DFT results

With r2SCAN+rVV10, we obtain for PbSnCl2F4 (Cm) a compression modulus of 31 GPa. With DFT-r2SCAN, we obtain for LaLu(BO3)2 (Pmc21) a compression modulus of 144 GPa. With DFT-PBEsol, we obtain for Ba₃GeO (Cmcm) a compression modulus of 37 GPa. With r2SCAN+rVV10, we obtain for NaZn₃AlSe₅ (sodium zinc aluminum selenide) (P2₁2₁2₁) a compression modulus of 50 GPa. With r2SCAN+rVV10, we obtain for Ag₃GeTe₄ (I4̄2m) a compression modulus of 49 GPa. Calculations on Ca₃AgSi₃ (calcium silver silicide) (C2/m) with DFT-r2SCAN yield a compression modulus of 60 GPa. Calculations on TmNb₃MoS₈ (thulium niobium molybdenum sulfide) (P6₃/mmc) with DFT-r2SCAN yield a compression modulus of 82 GPa. Calculations on ordered FeGa₀.₂₅Al₀.₇₅ (Pmmm) with DFT-r2SCAN yield a compression modulus of 141 GPa. With r2SCAN+D4, we obtain for ZrCl₂ (zirconium chloride) (P6₃/mmc) a compression modulus of 34 GPa. Calculations on W2Si (P4/nmm) with DFT-r2SCAN yield a compression modulus of 280 GPa. With DFT-r2SCAN, we obtain for Tl₇Ru₈O₂₈ (thallium ruthenium oxide) (R3̄m) a compression modulus of 153 GPa. Calculations on intermetallic Pd₅Cd (C2/m) with DFT-r2SCAN yield a compression modulus of 163 GPa. Calculations on Ag3TiTaS6 (P3) with r2SCAN+rVV10 yield a compression modulus of 66 GPa. With DFT-r2SCAN, we obtain for ThZr2Te (P42/n) a compression modulus of 93 GPa. With r2SCAN+U, we obtain for B₂MoO₄ (I4̄2d) a compression modulus of 184 GPa. Calculations on Ta₂O₅ (tantalum oxide) (Cmmm) with r2SCAN+rVV10 yield a compression modulus of 135 GPa. With r2SCAN+rVV10, we obtain for InO₄Sb (I4₁md) a compression modulus of 193 GPa. With DFT-r2SCAN, we obtain for intermetallic Rh₂Ir₂Cu (P3̄m1) a compression modulus of 288 GPa. With r2SCAN+rVV10, we obtain for intermetallic Ta₇W (Im3̄m) a compression modulus of 221 GPa. Calculations on Cs₄Bi₂O₅ (cesium bismuth oxide) (P1̄) with r2SCAN+rVV10 yield a compression modulus of 27 GPa. With r2SCAN+U+rVV10, we obtain for N₂NiO₆ (C2/c) a compression modulus of 22 GPa. With r2SCAN+U, we obtain for Ca₂FeAlO₅ (calcium iron aluminum oxide) (Pmc2₁) a compression modulus of 142 GPa. With r2SCAN+U, we obtain for Co₈O₃₂S₇Te (Cmm2) a compression modulus of 77 GPa. Calculations on CrCoB₈ (chromium cobalt boride) (P2/m) with DFT-r2SCAN yield a compression modulus of 263 GPa. With r2SCAN+rVV10, we obtain for MgBe₂Te₃ (magnesium beryllium telluride) (Cc) a compression modulus of 51 GPa. With DFT-r2SCAN, we obtain for Li₂IrO₃ (lithium iridium oxide) (P1̄) a compression modulus of 133 GPa. Experimentally, Li2IrO3 (C2/m) has a bulk modulus of 106 GPa (single crystal, synchrotron single-crystal XRD to 3.8 GPa). With r2SCAN+rVV10, we obtain for K₅As₄ (potassium arsenide) (I4₁/a) a compression modulus of 15 GPa. With DFT-r2SCAN, we obtain for Li₂Mg₂Hf₃N₆ (lithium magnesium hafnium nitride) (R3̄m) a compression modulus of 174 GPa. With DFT-r2SCAN, we obtain for La₃AlTe₆ (lanthanum aluminum telluride) (Cmc2₁) a compression modulus of 38 GPa. With r2SCAN+rVV10, we obtain for K₂S₆Sb₂Ti (P3̄) a compression modulus of 35 GPa. With DFT-r2SCAN, we obtain for Zr2FeAl3 (R-3m) a compression modulus of 122 GPa. With r2SCAN+rVV10, we obtain for BaFKTe (P4/nmm) a compression modulus of 32 GPa.